DFT results

Calculations on omega-tungsten diboride with r2SCAN yield a slope of ω(P) for the highest-energy phonon of 4.4 cm-1/GPa, a Grüneisen parameter γ_i of the highest-wavenumber mode of 1.62, a minimum mode Grüneisen parameter for frequencies at or above 50 cm-1 of 1.1 and a K_0 of 334 GPa. As measured, it has a bulk modulus of 349 GPa (powder, ultrasonic).
With r2SCAN, we obtain for perovskite gadolinium scandate (at T = 600 K) a frequency at 50% cumulative lattice thermal conductivity of 56 1/cm and a frequency at 90% cumulative lattice thermal conductivity of 294 1/cm.
With r2SCAN, we obtain for FeTaB in P-62m, hexagonal a directionally averaged linear thermal expansion coefficient α_L at 100 K of 2.5 ppm/°C, a directionally averaged linear thermal expansion coefficient α_L at 200 K of 4.7 ppm/°C, a directionally averaged linear thermal expansion coefficient α_L at 300 K of 5.9 ppm/°C, a directionally averaged linear thermal expansion coefficient α_L at 400 K of 6.5 ppm/°C, a directionally averaged linear thermal expansion coefficient α_L at 500 K of 6.8 ppm/°C and a directionally averaged linear thermal expansion coefficient α_L at 700 K of 7.0 ppm/°C.
Calculations on TiS5 in Cmcm, orthorhombic with r²SCAN+rVV10 yield an average volume per atom of 20.3 A^3/atom.
Calculations on NaSrRhH6 in F-43m (at 300 K) with r2SCAN yield a percentage ratio of third-order to harmonic forces under classical thermal sampling of 19, a percentage contribution of four-phonon processes to the scattering of heat-carrying phonons of 15 and a wave-like tunneling share of κ_L in percent of 4.
Calculations on tribarium silicate in P-43m, cubic with r2SCAN yield a most intense Raman peak of 166 1/cm, a percentage of the total Raman spectral area in the strongest line of 49, an absolute Raman scattering efficiency of the strongest line of 53 ×10⁻⁹ per cm per sr, a Raman scattering efficiency dS/dΩ summed over all modes of 110 ×10⁻⁹ per cm per sr and an average electronic dielectric constant of 3.31.
Calculations on valence-band holes in ScBa3Te5 in P63/mcm, hexagonal with HSE06+SOC yield a Seebeck coefficient at 300 K and a carrier concentration of 1e+18 cm⁻³ of -1 μV K⁻¹, a Seebeck coefficient at 300 K and a carrier concentration of 1e+19 cm⁻³ of -1 μV K⁻¹, a Seebeck coefficient at 300 K and a carrier concentration of 1e+20 cm⁻³ of -2 μV K⁻¹ and a Seebeck coefficient at 300 K and a carrier concentration of 1e+21 cm⁻³ of 0 μV K⁻¹.
Calculations on NiAs-type MgSe in P63/mmc (at 300 K) with r2SCAN yield an ω at 50% κ_ph accumulation (100 nm grains) of 105 1/cm and an ω at 90% κ_ph accumulation (100 nm grains) of 196 1/cm.